First-principles data

We ran DFT (r2SCAN) on K2SrSnS4 (I-42m) and found that its softest optical mode frequency at q = 0 (negative if unstable) is 66.17 1/cm, its orientationally averaged electronic relative permittivity ε_r,∞ is 4.199, its directionally averaged long-wavelength refractive index is 2.049 and its birefringence n_∥ − n_⊥ relative to the optic axis is 0.074.

We ran r2SCAN+D3(BJ) on SbO2At (Cmcm) (remark: without LO-TO splitting) and found that its highest optical phonon frequency at Γ is 717 1/cm.

We ran DFT (r2SCAN) on monoclinic CaInO2Br (C2/m) and found that its softest optical mode frequency at q = 0 (negative if unstable) is 57.66 1/cm.

When orthorhombic YCoAl2 (Cmcm) is calculated with DFT (LDA), the enthalpy of formation is -0.60 eV/atom.

We ran BLYP on A15 V3Pt (Pm-3n) and found that its enthalpy of formation is -0.43 eV/atom.

We ran DFT (PBEsol) on rhombohedral PbWF6 (R-3) and found that its density of states within about 0.2 eV of the Fermi energy is 1.794 states/eV per atom.

We ran rVV10 on monoclinic Hg3GeSe4 (C2) and found that its mean first-shell distance ⟨R⟩ for the Se site is 2.432 angstrom.

We ran DFT (PBEsol) on B20 NiSi (P213) (remark: without LO-TO splitting) and found that its highest optical phonon frequency at Γ is 385 1/cm. Experimentally, NiSi (Pnma) has a highest zone-centre phonon of 398 cm⁻¹ (film, Raman scattering at room temperature).

When orthorhombic MgCd2HgSe4 (Pmm2) is calculated with DFT (r2SCAN) (remark: doubtful), the directionally averaged hole effective mass (harmonic mean) is 0.265 mₑ.

When orthorhombic ZrMoNiSi3 (Amm2) is calculated with DFT (r2SCAN), the enthalpy of formation is -0.44 eV/atom.

We ran DFT (PBEsol) on L12 TaRh3 (Pm-3m) (-2.4% uniaxial strain along [001]) and found that its density of states within about 0.2 eV of the Fermi energy is 0.521 states/eV per atom, its mean Fermi velocity ⟨v_F⟩ is 5.369 10⁵ m/s, its strain energy E_s is 9.031 meV atom⁻¹ and its uniaxial stress (+ tensile, − compressive) is -8.316 GPa.

When trigonal Hf4TiS6Se4 (P3m1) is calculated with HSE06+D3(BJ), the theoretical direct band gap is 1.018 eV and the directionally averaged hole effective mass (harmonic mean) is 0.256 mₑ.

When Na4SSe (R-3m) is calculated with DFT (PBEsol), the theoretical direct band gap is 2.071 eV.

We ran r2SCAN-L on NbRhCu4 (F-43m) and found that its enthalpy of formation is -0.12 eV/atom.

When rhombohedral CsN3 (R-3m) is calculated with G0W0+BSE, the exciton binding energy (lowest direct state) is 3.508 eV, the energy of the lowest optically active exciton is 5.692 eV and the refractive index at 589 nm including excitonic effects is 1.555.

When orthorhombic AlGa3P2AsSb (Pmm2) is calculated with SCAN, the enthalpy of formation is -0.38 eV/atom.